| crystal | space group | system | method | mean atomic volume [Å3/atom] | experiment |
|---|---|---|---|---|---|
| CO3Rb | R-3c | (11-20) in-plane biaxial strain of -3.6% | DFT-HSE06 | 20.0 | unstrained CO3Rb (P21/c): volume 15.37 Å³/atom (diffraction) |
| InN4Sc2Y | P4/mmm | (001) in-plane biaxial strain of -1% | DFT-r2SCAN | 12.5 | - |
| HfN2Ti2 | Immm | - | DFT-PBEsol | 12.1 | - |
| aluminium nitride | - | - | N12 | 10.1 | volume 10.43 Å³/atom (diffraction) |